We ran rigid-ion Morse (force field) on triclinic SnGe2SiO8 (space group No. 2) and found that its volume is 9.7 Å³/atom. We ran MS2 on CrB-type yttrium monosilicide (space group No. 63) (biaxially strained by -2.4% in the (100) plane) and found that its density of states within about 0.2 eV of the Fermi level is 0.479 states/eV per atom and its mean Fermi velocity is 4.681 10⁵ m/s. We ran DFT-r2SCAN on rhombohedral SnPbSe2 (space group No. 166) (uniaxial [11-20] strain of +1.2%) and found that its lattice constant c is 21.04 Å, its density is 7.045 g/cm³, its mean distance to the nearest neighbour is 3.032 Å, its shortest distance from Sn to its first shell of neighbours is 3.016 Å, its longest distance from Sn to its first shell of neighbours is 3.027 Å and its mean transverse strain is -0.370 %. When CrPb2O5 (space group C2/m) (+1.6% uniaxial strain along [100]) is calculated with DFT-r2SCAN, the static dielectric constant is 27.4. When hexagonal WSSe (space group No. 187) (biaxially strained by +0.8% in the (0001) plane) is calculated with PBE+D3(BJ), the lattice constant a is 3.239 Å, the lattice constant c is 24.83 Å, the density is 8.683 g/cm³, the mean distance to the nearest neighbour is 2.467 Å, the shortest distance from Se to its first shell of neighbours is 2.527 Å and the longest distance from Se to its first shell of neighbours is 2.533 Å. When trigonal SnSi3 (space group No. 164) (biaxially strained by -1.5% in the (10-10) plane) is calculated with RPBE, the volume is 24.0 Å³/atom. When L12 PtFe3 is calculated with DFT-PBE, the magnetic moment is 2.06 μB/atom. As measured, PtFe3 (Pm-3m) has a saturation moment per atom of 2.15 μB. We ran DFT-PBEsol on trigonal Pb5SiC2 (space group No. 156) (biaxially strained by -1.5% in the (0001) plane) and found that its lattice constant a is 3.277 Å, its lattice constant c is 19.16 Å, its density is 10.14 g/cm³, its mean distance to the nearest neighbour is 2.477 Å, its shortest distance from C to its first shell of neighbours is 1.425 Å and its longest distance from C to its first shell of neighbours is 1.425 Å.